DFT results

DFT (PBEsol) run on La2Co5B4 (space group Fmmm), Fe substituting for Co (site 2 of 3), 1 in 15 finished: substitution energy = 0.09 eV
DFT-LDA run on SnTiZr₂Te₈ (space group P2/m, monoclinic), arsenic incorporated on the tellurium sublattice (next to 1 Sn, 1 Ti and 1 Zr), 1 in every 16 substituted (remark: doubtful: it includes the strain energy of another functional's geometry) finished: substitution energy = 0.90 eV
DFT (r2SCAN) run on GaAu₂MgBa(100) slab (space group I4̄m2, tetragonal), thickness t = 8.9 Å (remark: doubtful) finished: density of states within about 0.2 eV of the Fermi level = 0.463 states/eV per atom
SOGGA run on Sn₃TaS₄Se₄ (space group P2/m, monoclinic), neutral vacant sulfur site (next to 3 Sn), 24-atom host supercell finished: density of states within about 0.4 eV of the Fermi level = 0.299 states/eV per atom
hybrid DFT (HSE06) run on Bi₂CdBa₂(100) slab (space group Cmc2₁, orthorhombic), thickness t = 5.0 Å finished: surface energy = 0.49 J/m2
DD-RSH-CAM run on HgCu₂I₄ (space group P4̄2m, tetragonal), indium incorporated on the mercury sublattice, 1 in every 4 substituted (remark: doubtful: the run may have ended in a false, metastable or unconverged electronic or spin state) finished: computed widest gap near the Fermi level = 1.046 eV, computed gap between filled and empty levels = 0.000 eV, net spin moment of the cell = 0.500 μB, largest spin moment on one atom = 0.165 μB [measured: HgCu2I4 (I-42m): band gap 1.96 eV (film, optical measurement)]
DFT (r2SCAN) run on HfTiSn (space group P-62m) finished: density = 9.363 g/cm³, mean distance to the nearest neighbour = 2.815 Å, lattice constant a = 7.442 Å, lattice constant c = 3.828 Å, mean distance from Hf to its 11 nearest neighbours = 3.111 Å
DFT-LDA run on NbTaSe₈ (space group P422, tetragonal), sulfur incorporated on the selenium sublattice, 12.5% S doping finished: density of states within about 0.4 eV of the Fermi level = 0.277 states/eV per atom
DFT (r2SCAN) run on Ti₂ZrO₆ (space group C2, monoclinic), neutral zirconium antisite on the titanium site, 36-atom cell, chemical potentials of the pure elements (remark: doubtful: it includes the strain energy of another functional's geometry) finished: formation energy = -0.52 eV
MACE-MPA-0 (machine-learned potential) run on Zr₂Hf₂N₃ (space group P1̄, triclinic), sulfur incorporated on the nitrogen sublattice (next to 2 Hf and 4 Zr), 1 in every 12 substituted finished: substitution energy = 1.94 eV
rVV10 run on MgZn2O3 (space group Amm2), Cu substituting for Zn (site 3 of 4), 1 in 8 finished: substitution energy = 2.04 eV
DFT (PBEsol) run on Al₂CuCo (space group Fm3̄m, cubic) finished: volume = 12.0 Å³/atom
DFT (r2SCAN) run on Pd₆MoTi (space group Pmm2, orthorhombic), neutral vacant palladium site (site 3 of 4), 32-atom host supercell finished: mean outward shift of the defect site's first shell of neighbours = -0.048 Å, largest shift of a host atom = 0.110 Å
hybrid DFT (HSE06) run on ScLuY₂O₆(010) slab (space group P2₁/c, monoclinic), thickness t = 8.2 Å finished: electron affinity = 1.84 eV
DFT (PBEsol) run on Sn₂Al₃CoY₃(101̄0) slab (space group P6̄2m, hexagonal), thickness t = 6.2 Å finished: work function = 3.73 eV
vdW-DF3-opt2 run on InSc₂S(112̄0) slab (space group R3m, rhombohedral), thickness t = 8.8 Å finished: surface energy = 1.27 J/m2